First-principles data

We ran GGA-PBE on MoO3 (space group Ama2) and found that its computed electronic band gap is 2.35 eV. In experiments on MoO3 (α, orthorhombic, Pnma), the optical gap is 3.1 eV (powder, 298 K, approximate, UV-Vis diffuse reflectance).
When CaCdAsI (space group Pmm2) (fixed CaMgAsI cell) is calculated with HSE06@PBE, the computed electronic band gap is 1.66 eV.
We ran PBE+D3(BJ) on InTe (space group C2/m) (+1.5% biaxial strain in the (001) plane, other dimensions held) (remark: doubtful: the gap is so narrow that the bands may be crossed or inverted) and found that its computed electronic band gap is 0.08 eV. As measured, unstrained InTe (tetragonal TlSe-type, I4/mcm) has a band gap of 0.4 eV (77 K, scanning tunnelling spectroscopy).
We ran GFN1-xTB (tight binding) on hexagonal BN (+1.2% [1-100] uniaxial strain) and found that its computed electronic band gap is 3.31 eV. In the lab, unstrained BN (hexagonal, P63/mmc) shows a band gap of 6.4 eV (approximate).
When ordered Mg0.125Zn0.875O (space group Pm) is calculated with HSE06@PBE, the computed electronic band gap is 2.82 eV.
When InBN2 (space group Aem2) is calculated with PBE0@PBE, the computed electronic band gap is 2.74 eV.
When TiWTe8 (space group P422) is calculated with r²SCANh, the computed electronic band gap is 0.00 eV.
We ran HSE06@PBE on 1T-SnSe2 ([1-100], [0001] shear strain component = +3.6%) and found that its computed electronic band gap is 1.21 eV. When unstrained SnSe2 (1T layered hexagonal (trigonal), P-3m1) is measured, the band gap is 1.0 eV (optical absorption).
When ordered Cd0.75Zn0.25S0.5Se0.5 (space group Pm) ((001) biaxial strain, ε∥ = +2.4%, ε⊥ = 0) is calculated with GGA-PBEsol, the computed electronic band gap is 0.68 eV.
We ran HSEsol on ScPb2NbO6 (space group Amm2) (-1.5% biaxial strain in the (001) plane, other dimensions held) and found that its computed electronic band gap is 3.72 eV. Measurements on unstrained ScPb2NbO6 (alloy, Pm-3m) find a band gap of 3.2 eV (optical absorption edge).
When Bi2FeAlO6 (space group R3) is calculated with GGA-PBEsol (remark: not the ground state), the computed electronic band gap is 0.82 eV.
When SrAl2ZrO6 (space group P4/mmm) is calculated with GGA-PBEsol, the computed electronic band gap is 1.74 eV.
When In5GaSb6 (space group Cm) is calculated with PBE+D3, the computed electronic band gap is 0.00 eV.
When Au4NF (space group P-43m) (2.5 GPa) is calculated with PW91, the computed electronic band gap is 0.00 eV.
We ran HSE06 hybrid DFT on ordered AlAs0.5Sb0.5 (space group P-4m2) (-2% [100] uniaxial strain) and found that its computed electronic band gap is 1.29 eV.
We ran HSE06 hybrid DFT on kesterite Cu2ZnGeTe4 (-0.8% biaxial strain parallel to (001)) and found that its computed electronic band gap is 0.53 eV.
We ran r2SCAN meta-GGA on willemite-II Si3N4 (space group I-43d) (-2% uniaxial strain along [111]) and found that its computed electronic band gap is 4.58 eV. Experiment gives unstrained Si3N4 (amorphous) a band gap of 5.0 eV (stoichiometric).
When InBPAs (space group P3m1) is calculated with PBE+SOC, the computed electronic band gap is 0.00 eV.
When Cs2BaSi4 (space group Ima2) is calculated with HSE03, the computed electronic band gap is 1.49 eV.
We ran GW (G₀W₀@PBEsol) on ordered Mg0.5Zn0.5O (space group P-6m2) (+1.6% [0001] uniaxial strain) and found that its computed electronic band gap is 3.06 eV. Experimentally, Mg0.5Zn0.5O (alloy) has a band gap of 4.5 eV (film).
When HfSiC2 (space group P3m1) is calculated with GW (G₀W₀@PBE), the computed electronic band gap is 1.26 eV.
We ran LAK on GeSc2SeTe3 (space group Imm2) (-0.8% [010] uniaxial strain) and found that its computed electronic band gap is 0.45 eV.
When a two-dimensional crystal of GeBiInTe4 (ε_biax = +0.5% in plane) is calculated with PBE0, the computed electronic band gap is 1.42 eV.
We ran HSE06 hybrid DFT on BiLuO3 (space group P3m1) and found that its computed electronic band gap is 3.00 eV.